* VRuCu₂ (P4/mmm): DFT (r2SCAN) formation energy per atom 0.0 eV atom⁻¹
* Ag₂CdSnSeS₃ (Pm): HISS mh* (harmonic average over directions) 0.438 m_0
* LiAg3Sr4As4 (I-42m): DFT (r2SCAN) mh* (harmonic average over directions) 0.159 m_0, ΔE_mix vs. P4/nmm LiSrAs and P4/nmm AgSrAs -6.523 meV per atom
* Rb₂CrF₅ (P4/mmm), ε_biax = +3% in the (001) plane: PET-OMat-S+D3(BJ) (machine-learned potential) average volume per atom 20 A^3/atom; vs experimental value: unstrained Rb2CrF5 (Pnma): volume = 16.11 Å³/atom (diffraction)
* delta-AuSn, under uniaxial strain of -0.5% in the [0001] direction: hybrid DFT (HSE06) calculated bandgap energy 0.0 eV; vs experimental value: unstrained AuSn (B8_1, P63/mmc): band gap = 0 eV (a metal, no gap)
* Sr₂Sc₃InO₈ (Cm), ε_biax = +2.25% in the (100) plane: hybrid DFT (HSE06) calculated bandgap energy 4.8 eV
* LiTeO₃F (C2/m): SevenNet-l3i5+D3(BJ) (machine-learned potential) (remark: doubtful: it relaxed to a cell whose proportions differ from the given one's by over 8%; without LO-TO splitting) maximum zone-center phonon frequency (no LO-TO splitting) 846 cm^-1
* Sn2S3Te (P-3m1), -0.5% biaxial strain in the (0001) plane: r2SCAN+D3(BJ) total energy per atom referenced to zero strain 0.548 meV per atom, mean in-plane normal stress in the tension-positive convention -0.689 GPa
* InGa₂AlN₂As₂ (Pm), under 2 GPa pressure: HISS electronic DOS in a window of about ±0.2 eV centered on the Fermi energy 0.058 states/eV per atom
* HfRuCuSi₂ (I-4m2), ε_biax = +1.5% in the (001) plane: DFT (r2SCAN) average volume per atom 15 A^3/atom
* Pb₄SnS₃Se₂ (Imm2), ε_biax = -1% in the (100) plane: evGW@r2SCAN calculated minimum direct band gap 0.254 eV
* CdAlSbTe (R3m): DFT (r2SCAN) formation energy per atom -0.4 eV atom⁻¹
* potassium diiodoaurate(I) (P6₃/mmc): DFT (r2SCAN) (remark: without LO-TO splitting) maximum zone-center phonon frequency (no LO-TO splitting) 205 cm^-1
* CeFe₂Si₂ (I4/mmm): DFT-PBEsol (remark: without LO-TO splitting) maximum zone-center phonon frequency (no LO-TO splitting) 431 cm^-1
* LiH₂I (Pmmn): BEEF-vdW (remark: doubtful) mh* (harmonic average over directions) 0.806 m_0
* SnGe (P-3m1), under 2 GPa pressure: DFT-PBEsol electronic DOS in a window of about ±0.2 eV centered on the Fermi energy 0.242 states/eV per atom, Fermi-surface average of vF 4.742 10⁵ m/s, direction-averaged ωp 2.840 eV, ωp (basal plane) 3.131 eV, ħω_p,c 2.146 eV, product of resistivity and electron mean free path, averaged over directions 36.76 10⁻¹⁶ Ω m²
* MnMoN₂ (P6₃/mmc): DFT (r2SCAN) (remark: not the ground state) max. atomic spin moment ms 4.218 Bohr magnetons
* Sc₄As₃S (Cmmm), ε_biax = -1% in the (001) plane: DFT-PBEsol electronic DOS in a window of about ±0.2 eV centered on the Fermi energy 0.232 states/eV per atom, total energy per atom referenced to zero strain 2.441 meV per atom, mean in-plane normal stress in the tension-positive convention -2.061 GPa
* IrGaS (Pmn2₁): DFT (r2SCAN) cell parameter a 2.924 Å, b 5.437 Å, unit-cell edge length c 6.149 Å, crystal density 9.988 g/cm³, mean nearest-neighbour distance 2.351 Å
* Au₂GaAlO₄ (P-6m2): DFT-PBEsol formation energy per atom -1.6 eV atom⁻¹
* CaZnO₂ (P3₁21): hybrid DFT (HSE06) calculated minimum direct band gap 4.019 eV
* In₂PbI₆ (R3): DFT (r2SCAN) lowest zone-center optical phonon frequency (negative if imaginary) 30.94 cm^-1, average electronic part of the relative permittivity 5.310, static refractive index n(0) averaged over directions 2.304
* Ni2GeS4 (I-42m): vdW-DF-cx calculated bandgap energy 0.0 eV
* LaSc₂InN₄ (P4/mmm): DFT-PBEsol electronic DOS in a window of about ±0.2 eV centered on the Fermi energy 0.174 states/eV per atom